Computed values

Crystal, Space group, System, experiment, Method, Remark, Result
tetragonal Mn3Fe3Ga2C2, #115, -, -, MACE-MPA-0 (machine-learned potential), -, elastic stiffness constant C44 73.17 GPa
trigonal Cs4NbPtF12, #164, -, -, SevenNet-l3i5 (machine-learned potential), -, elastic stiffness constant C44 2.16 GPa
tetragonal Hg5S3Se2, #119, -, -, DFT (PBEsol), -, elastic stiffness constant C44 22.80 GPa; Poisson's ratio (Hill) 0.378; v_L (polycrystal) 3.130 km/s; S-wave velocity of the polycrystalline material 1.386 km/s; θ_D from elastic constants 155.8 K
TiSiC2, P-4m2, -, -, MACE-MPA-0 (machine-learned potential), -, elastic stiffness constant C44 61.03 GPa; Poisson's ratio (Hill) 0.373; v_L (polycrystal) 7.798 km/s; S-wave velocity of the polycrystalline material 3.510 km/s; θ_D from elastic constants 521.2 K
hexagonal Ba3Sr3Mn2N6, #174, -, -, PET-OMat-S (machine-learned potential), -, elastic stiffness constant C44 26.01 GPa
HgZnSeTe, R3m, -, -, Stillinger-Weber (force field), -, elastic stiffness constant C44 20.18 GPa; Poisson's ratio (Hill) 0.328; v_L (polycrystal) 3.413 km/s; S-wave velocity of the polycrystalline material 1.726 km/s; θ_D from elastic constants 189.2 K
Ba2CaSn3O9, P4/mmm, -, -, rigid-ion Morse (force field), -, elastic stiffness constant C44 86.46 GPa; Poisson's ratio (Hill) 0.257; v_L (polycrystal) 6.458 km/s; S-wave velocity of the polycrystalline material 3.694 km/s; θ_D from elastic constants 511.0 K
trigonal Ga3N2Sb, #156, -, -, SevenNet-0 (machine-learned potential), doubtful: the cell is unstable against strain in DFT, elastic stiffness constant C44 7.64 GPa; Poisson's ratio (Hill) 0.346; v_L (polycrystal) 3.677 km/s; S-wave velocity of the polycrystalline material 1.782 km/s; θ_D from elastic constants 232.4 K
trigonal TiO2 (titanium dioxide), #154, -, "TiO2 (P42/mnm): Poisson's ratio 0.28 (296 K, purity 99.6%, sample density 4.01 g/cm3), Debye temperature 781 K (from elastic constants, from Voigt-Reuss-Hill speeds of measured elastic constants); TiO2 (phase not stated): transverse speed of sound 5.15 km/s (isotropic average); TiO2 (rutile, P42/mnm): longitudinal speed of sound 9.15 km/s (polycrystal)", rigid-ion Morse (force field), -, elastic stiffness constant C44 11.74 GPa; Poisson's ratio (Hill) 0.402; v_L (polycrystal) 6.886 km/s; S-wave velocity of the polycrystalline material 2.783 km/s; θ_D from elastic constants 350.4 K
rhombohedral BaHfPBi, #160, -, -, PET-MAD-S 1.6 (machine-learned potential), -, elastic stiffness constant C44 50.10 GPa; Poisson's ratio (Hill) 0.233; v_L (polycrystal) 3.621 km/s; S-wave velocity of the polycrystalline material 2.137 km/s; θ_D from elastic constants 230.2 K
rhombohedral SnPbSi6, #160, -, -, GFN1-xTB (tight binding), -, elastic stiffness constant C44 13.75 GPa; Poisson's ratio (Hill) 0.369; v_L (polycrystal) 3.920 km/s; S-wave velocity of the polycrystalline material 1.784 km/s; θ_D from elastic constants 205.8 K
MoSi2C3, P3m1, -, -, PET-MAD-S 1.6 (machine-learned potential), -, elastic stiffness constant C44 101.0 GPa; Poisson's ratio (Hill) 0.248; v_L (polycrystal) 9.007 km/s; S-wave velocity of the polycrystalline material 5.212 km/s; θ_D from elastic constants 771.6 K
CsCl-type YAu, -, with the lattice vectors of YZn, -, DFT (PBEsol), -, elastic stiffness constant C44 41.84 GPa; Poisson's ratio (Hill) 0.342; v_L (polycrystal) 3.799 km/s; S-wave velocity of the polycrystalline material 1.861 km/s; θ_D from elastic constants 222.8 K
rhombohedral Sn3Si2Ge5, #160, -, -, GFN1-xTB (tight binding), -, elastic stiffness constant C44 22.42 GPa; Poisson's ratio (Hill) 0.325; Vickers hardness (empirical model) 3.746 GPa; v_L (polycrystal) 4.400 km/s; S-wave velocity of the polycrystalline material 2.239 km/s; θ_D from elastic constants 252.1 K
rhombohedral MgRuO3, #148, -, -, PET-OMat-S (machine-learned potential), -, elastic stiffness constant C44 76.69 GPa; Poisson's ratio (Hill) 0.349; v_L (polycrystal) 6.325 km/s; S-wave velocity of the polycrystalline material 3.043 km/s; θ_D from elastic constants 461.5 K
BeSO4, I-4, -, -, MACE-MPA-0 (machine-learned potential), -, elastic stiffness constant C44 32.95 GPa; Poisson's ratio (Hill) 0.111; v_L (polycrystal) 5.575 km/s; S-wave velocity of the polycrystalline material 3.689 km/s; θ_D from elastic constants 519.5 K
rhombohedral Ga4P2AsSb, #160, -, -, DFT (PBE), -, elastic stiffness constant C44 34.96 GPa; Poisson's ratio (Hill) 0.243; Vickers hardness (empirical model) 5.699 GPa; v_L (polycrystal) 4.864 km/s; S-wave velocity of the polycrystalline material 2.836 km/s; θ_D from elastic constants 325.7 K
tetragonal La2RuAlO6, #123, -, -, PET-OMat-S (machine-learned potential), -, elastic stiffness constant C44 30.16 GPa
rhombohedral MgSiO3 (magnesium metasilicate), #155, -, "MgSiO3 (Pbca): Poisson's ratio 0.215 (295 K, Voigt-Reuss-Hill average of measured elastic constants); MgSiO3 (enstatite, Pbca): Debye temperature 731 K (298 K, from elastic constants, from room-temperature elastic moduli); MgSiO3 (perovskite, Pnma): longitudinal speed of sound 10.94 km/s (298 K), transverse speed of sound 6.7 km/s (isotropic aggregate value)", MACE-MPA-0+D3(BJ) (machine-learned potential), -, elastic stiffness constant C44 126.8 GPa; Poisson's ratio (Hill) 0.257; v_L (polycrystal) 9.994 km/s; S-wave velocity of the polycrystalline material 5.714 km/s; θ_D from elastic constants 917.7 K
CuAlTe2, R-3m, -, -, PET-MAD-S 1.6 (machine-learned potential), -, elastic stiffness constant C44 13.12 GPa
rhombohedral Mn3Co4, #166, -, -, MEAM (force field), -, elastic stiffness constant C44 54.05 GPa
Ge3Hf3N8, P-6, -, -, PET-OMAD-S (machine-learned potential), -, elastic stiffness constant C44 31.75 GPa; Poisson's ratio (Hill) 0.378; v_L (polycrystal) 5.189 km/s; S-wave velocity of the polycrystalline material 2.298 km/s; θ_D from elastic constants 316.4 K
trigonal Ni2AgInBi, #156, -, -, SevenNet-0 (machine-learned potential), -, elastic stiffness constant C44 17.56 GPa; Poisson's ratio (Hill) 0.397; v_L (polycrystal) 3.412 km/s; S-wave velocity of the polycrystalline material 1.413 km/s; θ_D from elastic constants 179.1 K
tetragonal Au2PdIn, #123, -, -, PET-MAD-S 1.6 (machine-learned potential), -, elastic stiffness constant C44 22.76 GPa; Poisson's ratio (Hill) 0.414; v_L (polycrystal) 3.162 km/s; S-wave velocity of the polycrystalline material 1.212 km/s; θ_D from elastic constants 157.5 K
tetragonal ZrSiS (zirconium silicon sulfide), #129, -, -, optB88-vdW, -, elastic stiffness constant C44 87.18 GPa; Poisson's ratio (Hill) 0.222; v_L (polycrystal) 7.131 km/s; S-wave velocity of the polycrystalline material 4.263 km/s; θ_D from elastic constants 544.3 K
tetragonal Bi2CoAlO6, #123, -, -, MACE-MPA-0 (machine-learned potential), -, elastic stiffness constant C44 88.68 GPa; Poisson's ratio (Hill) 0.251; v_L (polycrystal) 5.339 km/s; S-wave velocity of the polycrystalline material 3.077 km/s; θ_D from elastic constants 455.6 K
Pt, Fm-3m, -, "C44 76.5 GPa (single crystal, 300 K)", optB88-vdW, -, elastic stiffness constant C44 57.56 GPa
tetragonal W2MoO9, #123, -, -, PET-OMat-S (machine-learned potential), -, elastic stiffness constant C44 73.82 GPa; Poisson's ratio (Hill) 0.244; v_L (polycrystal) 8.055 km/s; S-wave velocity of the polycrystalline material 4.686 km/s; θ_D from elastic constants 639.1 K
tetragonal Al2SbAs, #115, with the lattice vectors of Ga2SbAs, -, SevenNet-0 (machine-learned potential), -, elastic stiffness constant C44 27.74 GPa; Poisson's ratio (Hill) 0.321; v_L (polycrystal) 4.633 km/s; S-wave velocity of the polycrystalline material 2.381 km/s; θ_D from elastic constants 265.5 K
tetragonal HfTi2CN2, #107, -, -, MACE-MPA-0 (machine-learned potential), -, elastic stiffness constant C44 163.0 GPa; Poisson's ratio (Hill) 0.235; v_L (polycrystal) 7.923 km/s; S-wave velocity of the polycrystalline material 4.665 km/s; θ_D from elastic constants 700.9 K
tetragonal PrMnO2S, #123, -, -, PET-OMat-S (machine-learned potential), -, elastic stiffness constant C44 29.54 GPa; Poisson's ratio (Hill) 0.303; v_L (polycrystal) 5.813 km/s; S-wave velocity of the polycrystalline material 3.089 km/s; θ_D from elastic constants 415.3 K
rhombohedral Ge2SSe, #166, -, -, SevenNet-0 (machine-learned potential), -, elastic stiffness constant C44 60.88 GPa; Poisson's ratio (Hill) 0.262; v_L (polycrystal) 4.529 km/s; S-wave velocity of the polycrystalline material 2.573 km/s; θ_D from elastic constants 305.3 K